With PBEsol, we obtain for ordered Mg<sub>0.75</sub>Zn<sub>0.25</sub>O [Pm-3m] an energy relative to the Cmmm phase of -1.86 meV atom⁻¹.
Calculations on tetragonal GeO<sub>2</sub> (+0.75% (110) biaxial strain) with PBE yield a min. optical phonon freq. at Γ (imag. as negative) of 156.4 cm⁻¹.
Calculations on Zn3Bi2 [Pn-3m] (at 1.5 GPa) with PBEsol yield a unit-cell edge length a of 6.374 Å, a mass density of 7.875 g/cc, an average nearest-neighbour interatomic distance of 2.760 Å, a minimum first-shell coordination distance d<sub>min</sub> of Zn of 2.760 Å, a longest center-to-vertex distance in the Zn coordination polyhedron of 2.760 Å and a volumetric change of -3.110 %.
With PBEsol, we obtain for Br3 Cs1 Sc1 [P6<sub>3</sub>/mmc] a formation enthalpy of -1.87 eV atom⁻¹.
Calculations on Ca6SiGeO2 [Imm2] (+2.4% uniaxial strain along [100], other dimensions held) with MACE-MPA-0 (machine-learned potential) yield an energy difference ΔE with respect to the unstrained lattice of 4.211 meV atom⁻¹ and a σ<sub>uniaxial</sub> (tensile > 0) of 2.573 GPa.
Calculations on a sheet of InCr2FeO4I4 with PBE (remark: not the ground state) yield a net magnetic moment μ of 0.89 Bohr magnetons per atom.
Experimentally, unstrained TiN (Fm-3m) has a volume of 9.51 Å³/atom (diffraction). With PET-OMAD-S (machine-learned potential), we obtain for rocksalt TiN (-0.75% (001) biaxial strain) an atomic volume of 9.2 Å3/atom.
With TPSS, we obtain for Bi1 O6 Pb2 Ta1 [Pmm2] an effective mass of electrons of 0.55 m0.